First-principles data

crystal	symmetry	case	theory	result	experiment
CuMgPtSb	F-43m	-	r2SCAN meta-GGA	mass per unit volume 9.969 g cm⁻³; mean NN distance 2.797 angstrom; unit cell dimension a 6.460 angstrom; average of the 8 shortest interatomic distances from the Cu site 2.797 angstrom	-
CdVPd2	P4/mmm	-	r2SCAN meta-GGA	mass per unit volume 10.16 g cm⁻³; mean NN distance 2.705 angstrom; unit cell dimension a 2.813 angstrom; c-axis lattice parameter 7.765 angstrom; average of the 12 shortest interatomic distances from the Cd site 2.867 angstrom	-
lithium zinc iodide	Cmmm	-	r2SCAN meta-GGA	mass per unit volume 4.622 g cm⁻³; mean NN distance 2.901 angstrom; unit cell dimension a 8.521 angstrom; b lattice parameter 11.92 angstrom; c-axis lattice parameter 4.150 angstrom; average of the 6 shortest interatomic distances from the Zn site 2.873 angstrom	-
BiAuF6	Fm-3m	-	r2SCAN meta-GGA	mass per unit volume 5.329 g cm⁻³; mean NN distance 2.146 angstrom; unit cell dimension a 8.654 angstrom; average of the 6 shortest interatomic distances from the Bi site 2.187 angstrom	-
Zr4RuAlN2	P-6m2	-	r2SCAN meta-GGA	mass per unit volume 6.873 g cm⁻³; mean NN distance 2.424 angstrom; unit cell dimension a 3.217 angstrom; c-axis lattice parameter 14.05 angstrom; average of the 3 shortest interatomic distances from the Zr site 2.275 angstrom	-
BeNa2I3Br	Cm	-	DFT (PBEsol)	mass per unit volume 3.620 g cm⁻³; mean NN distance 2.476 angstrom; unit cell dimension a 8.574 angstrom; b lattice parameter 10.89 angstrom; c-axis lattice parameter 6.396 angstrom; β (conventional cell) 127.6 degrees	-
2H-VTe2	P63/mmc	-	r2SCAN+D3(BJ)	mass per unit volume 6.539 g cm⁻³; mean NN distance 2.705 angstrom; unit cell dimension a 3.602 angstrom; c-axis lattice parameter 13.84 angstrom; average of the 3 shortest interatomic distances from the Te site 2.705 angstrom	-
BiSbIn2S6	Pm	-	DFT (PBEsol)	mass per unit volume 5.071 g cm⁻³; mean NN distance 2.618 angstrom; unit cell dimension a 6.576 angstrom; b lattice parameter 3.847 angstrom; c-axis lattice parameter 9.746 angstrom; mean bond length at the Bi site for 6-fold coordination 2.814 angstrom	-
CaMgRh2C2	Fmmm	-	DFT (PBEsol)	mass per unit volume 5.587 g cm⁻³; mean NN distance 2.062 angstrom; unit cell dimension a 7.612 angstrom; b lattice parameter 7.619 angstrom; c-axis lattice parameter 12.06 angstrom; average of the 2 shortest interatomic distances from the C site 1.906 angstrom	-
ScZrTi2Bi2	I4mm	-	r2SCAN meta-GGA	mass per unit volume 8.216 g cm⁻³; mean NN distance 2.921 angstrom; unit cell dimension a 4.068 angstrom; c-axis lattice parameter 15.88 angstrom; average of the 9 shortest interatomic distances from the Bi site 2.953 angstrom	-
LuPtP	P-6m2	-	r2SCAN meta-GGA	mass per unit volume 12.22 g cm⁻³; mean NN distance 2.573 angstrom; unit cell dimension a 4.070 angstrom; c-axis lattice parameter 3.798 angstrom; average of the 12 shortest interatomic distances from the Lu site 3.021 angstrom	-
TaV	P4/nmm	2 + 2 superlattice	r2SCAN meta-GGA	mass per unit volume 12.22 g cm⁻³; mean NN distance 2.676 angstrom; unit cell dimension a 3.135 angstrom; c-axis lattice parameter 6.409 angstrom; mean bond length at the Ta site for 8-fold coordination 2.800 angstrom; mean bond length at the V site for 8-fold coordination 2.676 angstrom	-
rocksalt tin monophosphide	Fm-3m	-	r2SCAN meta-GGA	mass per unit volume 5.812 g cm⁻³; mean NN distance 2.776 angstrom; unit cell dimension a 5.551 angstrom; average of the 6 shortest interatomic distances from the Sn site 2.776 angstrom	density 5.86 g/cm³ (NaCl type, high-pressure phase quenched to ambient, powder X-ray diffraction), a = 5.536 Å (NaCl type, high-pressure phase quenched to ambient, powder X-ray diffraction)
scheelite-type calcium molybdate	-	-	r2SCAN meta-GGA	mass per unit volume 4.274 g cm⁻³; mean NN distance 1.888 angstrom; unit cell dimension a 5.226 angstrom; c-axis lattice parameter 11.38 angstrom; mean bond length at the Ca site for 8-fold coordination 2.454 angstrom	density 4.255 g/cm³ (tetragonal, X-ray density), a = 5.227, c = 11.449 Å (scheelite, tetragonal, powder XRD)
W2SO5	P4mm	-	r2SCAN meta-GGA	mass per unit volume 5.525 g cm⁻³; mean NN distance 1.870 angstrom; unit cell dimension a 5.186 angstrom; c-axis lattice parameter 5.362 angstrom; mean O NN distance 1.852 angstrom; mean S NN distance 2.114 angstrom	-
Sc3In3ZrSe8	R-3m	-	r2SCAN meta-GGA	mass per unit volume 4.979 g cm⁻³; mean NN distance 2.810 angstrom; unit cell dimension a 7.772 angstrom; c-axis lattice parameter 22.99 angstrom; average of the 6 shortest interatomic distances from the Zr site 2.713 angstrom	-